Computed values

* monoclinic Na2Al2As3 in P21/c, No. 14, (010) plane strained biaxially by -1.2%: r²SCAN volume per atom 22 A^3/atom; vs experimental value: unstrained Na2Al2As3 (P21/c): volume = 22.70 Å³/atom (diffraction)
* tetradymite-type Bi2Se2Te, ε_[0001] = +2.4%, uniaxial: HSE06+D3 volume per atom 31 A^3/atom; vs experimental value: unstrained Bi2Se2Te (R-3m): volume = 29.43 Å³/atom (diffraction)
* tetragonal Pb4MnSe2Te3 in I4mm, No. 107, (001) plane strained biaxially by -2.4%: MACE-MPA-0 (machine-learned potential) (remark: not the ground state) volume per atom 30 A^3/atom
* cubic HfTa in Pm-3m, No. 221, (001) plane strained biaxially by -2.25%: PET-OMAD-S (machine-learned potential) volume per atom 19 A^3/atom
* tetragonal CSe2 in P42/mnm, No. 136, under 0.5 GPa: PET-OMAD-S+D3(BJ) (machine-learned potential) volume per atom 24 A^3/atom
* monoclinic MgSnP2O8 in C2/m, No. 12, (010) plane strained biaxially by +1%: GGA-PBEsol volume per atom 12 A^3/atom
* 1:2 ordered perovskite Ba3NiNb2O9: GGA-PBEsol volume per atom 13 A^3/atom
* BeCd4S5 in R3m: r²SCAN volume per atom 23 A^3/atom
* hexagonal ZrMnGaC in P-6m2, No. 187: PET-OMat-S (machine-learned potential) volume per atom 14 A^3/atom
* cubic CrCo3S4 in P-43m, No. 215, (001) plane strained biaxially by -1%: r²SCAN volume per atom 16 A^3/atom
* tetragonal SrO2 in I4/mmm, No. 139, ε_[100] = +1%, uniaxial: r²SCAN volume per atom 14 A^3/atom; vs experimental value: unstrained SrO2 (I4/mmm): volume = 13.76 Å³/atom (diffraction)
* monoclinic Hf6Al2PN in C2/m, No. 12: HSE volume per atom 18 A^3/atom
* Cs2MgSnSe4 in I-42m: HSE volume per atom 34 A^3/atom
* HfZrV6Ge4 in Amm2, +2.4% biaxial strain in the (001) plane: HSE volume per atom 16 A^3/atom
* tetragonal Hf2CrNi in P4/mmm, No. 123: OFR2 volume per atom 16 A^3/atom
* orthorhombic Ti2In3 in Fdd2, No. 43: r²SCAN volume per atom 20 A^3/atom
* V3SiO in Cmcm: r²SCAN volume per atom 11 A^3/atom
* tetragonal MgSn5O6 in P4mm, No. 99, under 1.5 GPa: rev-vdW-DF2 volume per atom 17 A^3/atom
* rhombohedral PdGeF6 in R-3m, No. 166: HSE volume per atom 16 A^3/atom
* tetragonal Br in I4/mmm, No. 139: r²SCAN+D3(BJ) volume per atom 29 A^3/atom; vs experimental value: Br (Cmce): volume = 32.25 Å³/atom (80 K, diffraction)
* tetragonal MgK2SnS4 in P-42m, No. 111: SevenNet-l3i5 (machine-learned potential) volume per atom 31 A^3/atom
* ZnP2 in R3m, -0.5% biaxial strain in the (11-20) plane: PET-OMAD-S (machine-learned potential) volume per atom 16 A^3/atom; vs experimental value: unstrained ZnP2 (P43212): volume = 19.82 Å³/atom (diffraction)
* hexagonal MnTe in P63/mmc, No. 194, (0001) plane strained biaxially by +1%: MACE-MPA-0 (machine-learned potential) volume per atom 24 A^3/atom; vs experimental value: unstrained MnTe (P63/mmc): volume = 25.08 Å³/atom (diffraction)
* Pb2SnSiAs4 in I-4: MS0 volume per atom 28 A^3/atom
* Cu2HgSnSSe3 in Cm: r²SCAN volume per atom 24 A^3/atom
* hexagonal KYO2 in P63/mmc, No. 194, under 10 GPa: PET-MAD-S 1.6 (machine-learned potential) volume per atom 15 A^3/atom
* TiN: SevenNet-0 (machine-learned potential) volume per atom 10 A^3/atom; vs experimental value: volume = 9.51 Å³/atom (diffraction)
* tetragonal MgLaAgPb2 in I-4m2, No. 119: optB88-vdW volume per atom 28 A^3/atom
* rhombohedral MgHf2C in R3m, No. 160: r²SCAN+rVV10 volume per atom 18 A^3/atom
* trigonal Pb3SeTe2 in P-3m1, No. 164: GGA-PBEsol volume per atom 32 A^3/atom
* rhombohedral C3I3P3 in R-3c, No. 167, under 3 GPa: rVV10 volume per atom 24 A^3/atom
* tetragonal Ni5GaP in P4/mmm, No. 123: r²SCAN+rVV10 volume per atom 11 A^3/atom